Calculated properties

Formula	Space group	Case	Method	Remark	Result	measured
InGa2V3C3Ge3	-	sheet	MS2	-	mean density of states in a window of roughly ±0.4 eV centred on EF 0.509 states/eV per atom	-
La₂AsTe	P4/mmm	(110) surface plane, 15.6 Å film	hybrid DFT (HSE06)	doubtful: it includes the strain energy of another functional's geometry	γ_surf 0.46 J m⁻²	-
InSbSSe₂	P3m1	two-dimensional structure, 3 layers	PET-OMat-S+D3(BJ) (machine-learned potential)	-	cleaving energy 0.38 J m⁻²	-
Hf3Ru4Fe	P4/mmm	neutral Fe vacancy, 32-atom cell, from the pure elements	DFT (r2SCAN)	-	formation energy E_f 2.94 eV	-
BaIrP	Cmce	(001) surface, 11.5 Å film	DFT (r2SCAN)	-	γ_surf 1.41 J m⁻²	-
GeSi11	R3	Al substituting for Ge, 1 in 4	DFT (r2SCAN)	-	a-axis lattice constant 6.662 Å; c 19.10 Å; mean distance between the dopant and its 4 nearest neighbours 2.427 Å; volumetric strain based on volume per atom 0.285 %	-
Hf₂Mn₃Ga	R3̄m	scandium-on-hafnium substitution, 1 in 8	hybrid DFT (HSE06)	-	mean density of states in a window of roughly ±0.4 eV centred on EF 0.536 states/eV per atom	-
ordered Ba₀.₇₅Ca₀.₂₅	P6̄m2	(112̄0) surface plane, 4.2 Å film	hybrid DFT (HSE06)	doubtful: a label or description may not fit the structure that was computed	workfunction 2.39 eV	-
Ti4Pd3Pt	Fmm2	-	mBEEF	doubtful: it includes the strain energy of another functional's geometry	E_f -0.76 eV per atom	-
ZrPt4S5Se5	Cm	sheet, 1 layer	DFT-PBEsol	doubtful	ionization energy 5.64 eV	-
Zn₆SnO₈	Fm3̄m	-	DFT (r2SCAN)	-	E_f -1.57 eV per atom	-
MgCo₆AsP₃	P6̄m2	iridium-on-cobalt substitution (4-fold site), 1 in 18	hybrid DFT (HSE06)	doubtful: the cell isn't fully relaxed	substitution energy -0.37 eV	-
avogadrite (KBF₄)	Pnma	(001) surface plane, 10.5 Å film	hybrid DFT (HSE06)	-	average nearest-neighbor distance 1.621 Å; extent of the slab's atomic coordinates along the surface normal 9.857 Å; shortest interatomic distance d_min 1.372 Å	-
SnGe4	Cm	neutral Ge vacancy (site 6 of 8), 30-atom cell	HSEsol	-	mean density of states in a window of roughly ±0.4 eV centred on EF 0.155 states/eV per atom	-
ordered Cd₀.₆Zn₀.₄S₀.₆Se₀.₄	Imm2	(100) surface plane, 4.0 Å film	r2SCAN+rVV10	doubtful: it includes the strain energy of another functional's geometry	γ_surf 0.46 J m⁻²	-
MnB	I4₁/amd	-	DFT-PBEsol	-	average volume per atom 8.0 Å^3/atom	MnB (Pnma): volume = 8.58 Å³/atom (diffraction)
ordered Rb₀.₅K₀.₅BiO₂	C2	(100) surface plane, 13.1 Å film	DFT (r2SCAN)	-	γ_surf 0.46 J m⁻²	-
Sc2Rh5GaB2	P4/mbm	-	hybrid DFT (HSE06)	-	mean density of states in a window of roughly ±0.4 eV centred on EF 0.213 states/eV per atom	-
V₃Mo₈	C2/m	(100) surface plane, 4.7 Å film	hybrid DFT (HSE06)	-	mean density of states in a window of roughly ±0.2 eV centred on EF 0.704 states/eV per atom	-
CoCu3	C2/m	(010) surface, 7.4 Å film	WC	-	magnetic moment 0.39 μ_B/atom	-
ordered In₀.₅Ga₀.₅Se	P6̄m2	neutral vacancy on the indium sublattice (next to 1 In and 3 Se), 48-atom cell, from the pure elements	r2SCAN+D3(BJ)	doubtful	formation energy E_f 2.92 eV	-
Sc₄BBr₃Cl₂	C2/m	(010) surface plane, 5.4 Å film	MACE-MPA-0 (machine-learned potential)	-	γ_surf 0.75 J m⁻²	-
Ag2AuIn	P3m1	(11-20) surface, 4.5 Å film	PET-OMAD-S (machine-learned potential)	-	γ_surf 0.87 J m⁻²	-
Fr₂RbSb	P6₃/mmc	(0001) surface plane, 12.0 Å film	hybrid DFT (HSE06)	-	ionization energy 2.04 eV	-